First-principles data

Pb2CdI6 (P-31m), -0.75% biaxial strain in the (0001) plane by HSE06+D3 => cell volume per atom 41.8 Å³ per atom
SrS3 (Aea2) by PBEsol+D3 => lowest optical phonon frequency at Γ (imaginary shown as negative) 47.97 cm⁻¹
YAlN2 (P3m1), under uniaxial strain of +3% in the [1-100] direction by GW (G0W0@r2SCAN) => computed smallest direct gap 3.327 eV
KMg4As3 (P4/mmm) by PBEsol => computed smallest direct gap 1.110 eV
RbMgCl3 (Pm-3m), -0.5% biaxial strain in the (110) plane by HSE06 => cell volume per atom 25.2 Å³ per atom; vs measured: unstrained RbMgCl3 (P63/mmc): volume 25.54 Å³/atom (diffraction)
OsGe (P213) by r2SCAN => density ρ 14.78 g/cm³, average nearest-neighbor distance ⟨d_NN⟩ 2.438 Å, length of lattice vector a 4.907 Å, mean bond length between the Ge site and its 4 nearest neighbours 2.467 Å
GeSb (Fm-3m), cell parameters taken from AuSb by r2SCAN => average nearest-neighbor distance ⟨d_NN⟩ 2.850 Å, mean bond length between the Ge site and its 6 nearest neighbours 2.850 Å
Hf2Sn (I4/mmm) by PBEsol => lowest optical phonon frequency at Γ (imaginary shown as negative) 145.8 cm⁻¹